{"formula": "MgBe4S5", "sg": "I-4", "case": "compare: mixture", "xc": "PBEsol against the same mixture", "energy in PBEsol above the mixture of its competing phases [meV per atom]": 54}
{"formula": "orthorhombic RuOF3", "sg": "#71", "xc": "r²SCAN+rVV10", "formation energy [eV per atom]": -1.64}
{"formula": "tetragonal Ru2LaSi2", "sg": "#139", "xc": "DFT (PBE)", "density [g/cm³]": 7.34, "energy above competing phases [meV/atom]": -148, "cohesive energy [eV/atom]": 6.24, "states at Fermi level [per eV per atom]": 0.42}
{"formula": "HfAsPS2", "sg": "R3m", "xc": "r²SCAN+rVV10", "formation energy [eV per atom]": -1.03}
{"formula": "orthorhombic CuNd2KS4", "sg": "#63", "xc": "r²SCANh", "volume [Å³ per atom]": 24.7, "experiment": "volume 24.27 Å³/atom (diffraction)"}
{"formula": "Mn2Ir2Al", "sg": "P4/mmm", "xc": "DFT (r2SCAN)", "largest atomic moment [μB]": 3.85, "magnetisation [T]": 0.02, "size of the spin polarisation at Fermi level [%]": 2, "lead of parallel spins over the best other order [meV per magnetic atom]": -195}
{"formula": "orthorhombic Ta2TlCsO6", "sg": "#74", "xc": "DFT (r2SCAN)", "volume [Å³ per atom]": 15.6}
{"formula": "rhombohedral CrPdKF6", "sg": "#146", "xc": "DFT (r2SCAN)", "density [g/cm³]": 3.86, "energy above competing phases [meV/atom]": 29, "cohesive energy [eV/atom]": 4.06}
{"formula": "rhombohedral gold(III) oxide chloride", "sg": "#148", "xc": "DFT (PBE)", "density [g/cm³]": 6.76, "energy above competing phases [meV/atom]": -24, "cohesive energy [eV/atom]": 2.74}
{"formula": "orthorhombic FeMnCsTe3", "sg": "#20", "xc": "r²SCAN+rVV10", "largest atomic moment [μB]": 3.96, "magnetisation [T]": 0.00, "lead of parallel spins over the best other order [meV per magnetic atom]": -364.4}
{"formula": "monoclinic CrScF5", "sg": "#15", "case": "double counting: following, kelvin: 600", "xc": "PBEsol+DMFT at 600 K", "magnetic ions' share of the states at the poorer edge of the gap by DMFT, taken as 0 if there is no gap or a wide band sets it [%]": 1}
{"formula": "cubic TlSr2K", "sg": "#225", "xc": "HSE06 with spin-orbit coupling", "band gap with spin-orbit coupling in HSE06 [eV]": 0.00}
{"formula": "BaNi2Sb2", "sg": "C2/m", "xc": "r²SCAN+rVV10", "volume [Å³ per atom]": 22.7}
{"formula": "trigonal silver bismuth disulfide", "sg": "#152", "xc": "hybrid DFT (HSE06)", "theoretical band gap [eV]": 1.49, "experiment": "AgBiS2 (cubic distorted rocksalt, Fm-3m): optical gap 0.9 eV (bulk)"}
{"formula": "orthorhombic CrCdKF5", "sg": "#47", "xc": "r²SCAN+U", "magnetic moment [μB per atom]": 0.00}
{"formula": "hexagonal MgLi4Si", "sg": "#191", "xc": "DFT (PBE)", "magnetic moment [μB per atom]": 0.00}